Computed values

* cubic GaMo<sub>4</sub>Se<sub>8</sub>, (001) plane strained biaxially by -0.8%: LDA (remark: doubtful: the smearing may have much effect on the result) net magnetic moment 0.00 μB/atom
* HfMoN2 (P-3m1): optB88-vdW calculated band gap 0.00 eV
* CoNi2Si6 (Immm), +2% uniaxial strain along [100]: GGA-PBEsol lattice constant a 3.855 Å, lattice constant b 5.289 Å, lattice constant c 11.32 Å, density 4.959 g/cm³, mean distance to the nearest neighbour 2.305 Å, shortest distance from Si to its first shell of neighbours 2.293 Å
* ZrGeO4 (P21/c): MACE-MPA-0 (machine-learned potential) shear modulus (Hill average) 94.75 GPa, Young's modulus (Hill average) 242.6 GPa, Poisson's ratio (Hill average) 0.280, longitudinal speed of sound in a polycrystal 7.503 km/s, transverse speed of sound in a polycrystal 4.145 km/s, elastic Debye temperature 610.4 K
* HgMg<sub>2</sub>SeTe<sub>2</sub> (I-4m2): WC volume 31.2 Å³/atom
* Al<sub>8</sub>Cu<sub>3</sub>Rh (C2), (001) plane strained biaxially by -1.2%: LDA volume 14.3 Å³/atom
* SnO<sub>2</sub> (P6<sub>2</sub>22): PBE+D3 (remark: doubtful: it includes the strain energy of another functional's geometry) energy relative to the P3221 structure 100.5 meV/atom
* VTi<sub>3</sub>O<sub>8</sub> (C2/m), (100) in-plane biaxial strain of +1.5%, no out-of-plane cell relaxation: GGA-PBEsol mean distance to the nearest neighbour 1.940 Å, shortest distance from Ti to its first shell of neighbours 1.947 Å, longest distance from Ti to its first shell of neighbours 2.007 Å
* Cd<sub>4</sub>SeTe<sub>3</sub> (P3m1), (0001) plane strained biaxially by -1%: PET-OMAD-S (machine-learned potential) energy relative to the unstrained cell 1.481 meV/atom, mean in-plane stress, positive in tension -0.738 GPa
* NbTaLi<sub>2</sub>O<sub>6</sub> (R3), (0001) plane strained biaxially by -1.2%: HSE calculated smallest direct gap 5.080 eV
* Ti<sub>7</sub>ZrSi<sub>8</sub> (Amm2), (100) plane strained biaxially by -1.6%: GGA-PBEsol calculated band gap 0.00 eV
* Pb<sub>4</sub>C<sub>3</sub>Ge (R3m): r2SCAN+rVV10 density 9.091 g/cm³, mean distance to the nearest neighbour 2.344 Å, lattice constant a 3.868 Å, lattice constant c 39.65 Å, mean distance from the Pb site to its first shell of neighbours 2.333 Å
* SbAlPAs (P3m1): GGA-PBEsol volume 26.5 Å³/atom
* B4 MgO, shear strain of +2.25% between the [1-100] and [11-20] directions: GGA-PBEsol energy relative to the unstrained cell 0.900 meV/atom, shear stress 1.015 GPa
* Fe<sub>2</sub>Mn (Fmmm), (010) plane strained biaxially by +0.8%: GGA-PBE volume 11.3 Å³/atom
* TiMoN2 (Pmm2): GGA-PBEsol formation energy -1.33 eV/atom
* ordered In₀.₅Ga₀.₂₅Al₀.₂₅N (Pm), uniaxial strain ∥ [001]: +2%: GFN1-xTB (tight binding) volume 15.0 Å³/atom
* GaSe, 2D form, +2.4% equibiaxial in-plane strain: AM05 lowest optical phonon at the zone centre (negative if imaginary) 54.21 cm⁻¹
* Sn4S7Se (Cm), +3% biaxial strain in the (100) plane, other dimensions held: PBEsol+D3(BJ) calculated band gap 0.80 eV
* NiFe<sub>3</sub>Si (P2<sub>1</sub>3), (001) plane strained biaxially by +1.2%: GGA-PBEsol calculated band gap 0.00 eV
* TiSiO<sub>4</sub> (Cc): PBE+U (remark: doubtful) hole mass (harmonic mean over directions) 5.162 m_e
* CuCo (R-3m): GGA-PBEsol density 9.364 g/cm³, mean distance to the nearest neighbour 2.458 Å, lattice constant a 2.458 Å, lattice constant c 12.46 Å, shortest distance from Cu to another atom 2.458 Å
* T-phase NbAgO<sub>3</sub>: GGA-PBEsol formation energy -1.88 eV/atom
* Sn<sub>2</sub>TiS<sub>6</sub>, 2D form: GGA-PBE formation energy -0.65 eV/atom
* Co<sub>3</sub>Rh<sub>3</sub>Ru<sub>2</sub> (P3m1): PET-OMat-S (machine-learned potential) volume 13.0 Å³/atom
* CaCdAsBr (P-6m2): GGA-PBEsol (remark: without LO-TO splitting) highest zone-center phonon frequency 227 cm-1
* NbHf<sub>5</sub>N<sub>6</sub> (C2/m), (001) plane strained biaxially by +1.5%: GGA-PBE volume 11.8 Å³/atom
* ZrN (Fm-3m), keeping the TiN lattice: RPBE calculated band gap 0.00 eV; vs measured: unstrained ZrN (phase not stated): band gap = 0 eV (metallic, no gap)
* TiCaO<sub>3</sub> (R3m): GGA-PBEsol density 3.928 g/cm³, mean distance to the nearest neighbour 1.978 Å, lattice constant a 5.430 Å, lattice constant c 6.752 Å, mean distance from the Ca site to its 12 nearest neighbours 2.742 Å; vs measured: TiCaO3 (Pnma): density = 3.98 g/cm³ (298 K)
* TaW3Si3Ge (Pmm2), -1.6% biaxial strain in the (100) plane: PET-OMAD-S (machine-learned potential) energy relative to the unstrained cell 6.487 meV/atom, mean in-plane stress, positive in tension -4.491 GPa
* W<sub>2</sub>Ta<sub>2</sub>S<sub>4</sub>Te<sub>3</sub>Se, 2D form: r²SCAN density of states within about 0.2 eV of the Fermi level 0.555 states/eV per atom
* PtS<sub>2</sub> (Pa-3): GGA-PBEsol volume 16.4 Å³/atom; vs measured: PtS2 (P-3m1): volume = 18.26 Å³/atom (diffraction)